Formula	Space group	Case	measured	Method	Result
W7Sc2	I4/mmm	-	-	r²SCAN+rVV10	bulk modulus 172 GPa
Ni2LaP2	I4/mmm	-	volume 15.47 Å³/atom (diffraction)	DFT-r2SCAN	volume 16.0 Å³ per atom
Sn2RhMg(100) slab	P21/c	-	-	DFT-r2SCAN	surface energy 0.55 J/m²
GaYCaGeO6	Pm	-	-	r²SCAN+rVV10	bulk modulus 201 GPa
TaTlF6	Pa-3	-	-	DFT-HSE06	computed band gap 6.75 eV
Mg2TlSn2As5	C2	(001) surface	-	DFT-r2SCAN	surface energy 0.59 J/m²
PaAgO3	Pnma	-	-	DFT-r2SCAN	bulk modulus 110 GPa
Hf3GaGd2N3(001) slab	C2/m	-	-	DFT-r2SCAN	surface energy 1.67 J/m²
Tl3RbCl2F2	R-3m	-	-	r²SCAN+rVV10	density 6.43 g/cm³; energy above competing phases 56 meV/atom; cohesive energy 3.30 eV/atom
MoWZr	Imma	-	-	DFT-r2SCAN	bulk modulus 210 GPa
Os4ZnAl6Si	C2	-	-	DD-r²SCANH with spin-orbit coupling	excess of the least direct gap over the band gap by DD-r2SCANH 0.27 eV
Ir3Zr3SiP2	P-62m	-	-	DFT-PBEsol	net magnetic moment 0.00 μB per atom